According to r2SCAN, ZnAl2GeO6 (space group P-6m2) has an average volume per atom of 10.4 A^3/atom.

At the PET-OMat-S (machine-learned potential) level, NiCr3C4 (space group Pmmm, #47) shows an average volume per atom of 8.4 A^3/atom.

Experimentally, Y3TaO7 (C2221) has a volume of 13.17 Å³/atom (diffraction). According to PBEsol, Y3TaO7 (space group Cmcm, #63) has an average volume per atom of 13.0 A^3/atom.

According to SevenNet-0 (machine-learned potential), RbLuAsI (space group R3m, #160) (under an applied pressure of 4 GPa) has an average volume per atom of 31.1 A^3/atom.

According to PBE+D3(BJ), ordered Ga0.625Al0.375Te (space group P3m1, #156) has an average volume per atom of 30.0 A^3/atom.

Experimentally, ZrC (Fm-3m) has a volume of 12.98 Å³/atom (298 K, diffraction). At the r2SCAN+rVV10 level, zinc-blende zirconium(IV) carbide shows an average volume per atom of 16.4 A^3/atom.

According to PBE+D3(BJ), NbReS2Se2 (space group P3m1) has an average volume per atom of 19.0 A^3/atom.

According to PW91, NiAgCuAl (space group F-43m) has an average volume per atom of 13.8 A^3/atom.

According to PET-MAD-S 1.6 (machine-learned potential), Al3Sb2As (space group P3m1, #156) has an average volume per atom of 27.3 A^3/atom.

As measured, V2O5 (Pmmn) has a volume of 12.65 Å³/atom (diffraction). At the LDA level, B-V2O5 (space group C2/c) shows an average volume per atom of 9.8 A^3/atom.

According to PBEsol, lithium metathiogermanate (space group Cc, #9) has an average volume per atom of 19.9 A^3/atom.

At the MACE-MPA-0 (machine-learned potential) level, Y2GeSiO7 (space group Pm) (+2% biaxial strain in the (001) plane) shows an average volume per atom of 14.2 A^3/atom.

According to LDA, Rb2Ge2Cl3Br3 (space group P-4m2, #115) has an average volume per atom of 28.8 A^3/atom.

According to CHGNet 0.3.0 (machine-learned potential), CoAgAl (space group P3m1, #156) ((0001) plane strained biaxially by +0.8%) has an average volume per atom of 14.7 A^3/atom.

According to PBE, In2Ga3P2As3 (space group Imm2, #44) has an average volume per atom of 24.8 A^3/atom.

According to LDA, Ta2Nb2AsN3 (space group C2, #5) has an average volume per atom of 12.2 A^3/atom.